- 2-MnP4 (P-1): PBE+D3 formation energy from the elements -0.48 eV per atom
- half-Heusler SnNiZr (F-43m), single point on the r2SCAN geometry: PBE0 calculated E_gap 1.19 eV; vs observed: band gap 0.5 eV (half-Heusler, single crystal, angle-resolved photoemission spectroscopy)
- SnCs₂I₆ double perovskite: BLYP cell parameter a 12.567 angstrom; vs observed: a = 11.628 Å (cubic vacancy-ordered perovskite, powder XRD)
- Mo₂BC (Cmcm): HSE06 cell parameter a 3.078 angstrom, lattice constant b 17.312 angstrom, unit cell dimension c 3.043 angstrom
- inverse spinel NiFe2O4 (Imma): B3LYP calculated smallest direct gap 3.05 eV
- Ta₂NiO₆ (P4₂/mnm): r²SCAN+rVV10 V/N 11.2 Å³ per atom; vs observed: volume 11.33 Å³/atom (diffraction)
- RbBO₂ (R-3c): r²SCANh V/N 16.1 Å³ per atom; vs observed: volume 16.12 Å³/atom (293 K, diffraction)
- alpha-Sb₅O₇I: optB86b-vdW V/N 19.0 Å³ per atom; vs observed: volume 19.20 Å³/atom (diffraction)
- tetragonal RbH₂PO₄: RPBE V/N 14.8 Å³ per atom; vs observed: RbH2PO4 (Fdd2): volume 13.04 Å³/atom (diffraction)
- Ni₂Sc (Fd-3m): revTPSS cell parameter a 6.817 angstrom; vs observed: a = 6.906 Å (diffraction)
- roaldite (Fe₄N): r²SCAN+D4 formation energy from the elements -0.08 eV per atom; vs observed: formation enthalpy -2.55 kcal/mol, or -0.0221 eV/atom (298 K)
- aluminate sodalite WAl₆Ca₄O₁₆ (I-43m): SCAN c33 119 GPa, c44 58.6 GPa, c66 58.6 GPa